Cs2AuGaI6 in P4/mmm was studied in GGA-PBE, where its calculated band gap Eg equals 0.00 eV. ordered Si₀.₅Ge₀.₅ in P3m1 (at 4 gigapascals) was studied in revPBE+SOC, where its calculated band gap Eg equals 0.23 eV. In the lab, Si0.5Ge0.5 (alloy, amorphous) shows an optical gap of 1.45 eV (film, hydrogenated a-Si,Ge:H, about 50 at.% Ge, glow discharge, Tauc plot). LiFeF₄ in I4₁/amd (at 5 gigapascals) was studied in GGA-PBE (remark: not the ground state), where its largest local magnetic moment (spin contribution) equals 3.825 Bohr magnetons. GeSiO4 in F-43m was studied in rigid-ion Morse (force field), where its bulk modulus K equals 123 GPa. A 2D sheet of ordered MoSe₀.₅S₁.₅ (+1.6% uniaxial strain along the shortest lattice vector) was studied in GGA-PBE (remark: doubtful), where its directional harmonic mean hole mass ⟨1/mh*⟩⁻¹ equals 2.940 m₀. Within rev-vdW-DF2, brucite-type H₂CoO₂ (-1.6% isotropic strain within the (0001) plane) (remark: doubtful: the average over energy may be far from the value at the Fermi level itself, and can even change the other way) is found to have a D(E) averaged from about 0.2 eV below to about 0.2 eV above EF of 0.833 states/eV per atom. Within PBEsol+D3(BJ), InAlAsSb in P-4m2 is found to have an E_form of -0.11 eV atom⁻¹. ZnSiN₂ in P6̄m2 was studied in PBE+D3(BJ), where its E_form equals 0.39 eV atom⁻¹. Within PBE+U, InMnVO₆ in P4₂nm is found to have an E_form of -1.96 eV atom⁻¹. Within DFT-LDA, ordered Na₀.₅Li₀.₅Ta₀.₅Nb₀.₅O₃ in R3 (remark: doubtful: it includes the strain energy of another functional's geometry) is found to have an E_form of -2.90 eV atom⁻¹. Fe₂Co₄TlGa in R3̄m was studied in PET-OMat-S (machine-learned potential) (remark: without LO-TO splitting), where its top zone-centre optical mode equals 259 cm⁻¹. ordered Hf₀.₅Ti₀.₅S₂ in Pc was studied in PET-OMat-S (machine-learned potential) (remark: without LO-TO splitting), where its top zone-centre optical mode equals 375 cm⁻¹. Within PET-OMat-S (machine-learned potential), Zn₂VAsO₇ in C2/m (C2/m site ordering, fraction of unlike pairs = 0%) is found to have an energy relative to the ordered Cm structure of 11.84 meV atom⁻¹. MgZnGeSb2 in P-6m2 was studied in r²SCAN, where its theoretical density equals 5.100 g/cm^3, its mean distance to the closest neighbouring atom equals 2.659 Å, its cell parameter a equals 4.250 Å, its unit cell dimension c equals 16.89 Å and its ⟨dNN⟩ (Mg site, 9-fold coordination) equals 3.222 Å. IrNi3Si4 in Pm was studied in MACE-MPA-0 (machine-learned potential), where its bulk modulus K equals 169 GPa. Within GGA-PBE, Nd₂O₂Se in P3̄m1 (-1% isotropic strain within the (0001) plane) is found to have a volume of 19.1 Å^3/atom. In experiments on unstrained Nd2O2Se (P-3m1), the volume is 19.12 Å³/atom (diffraction).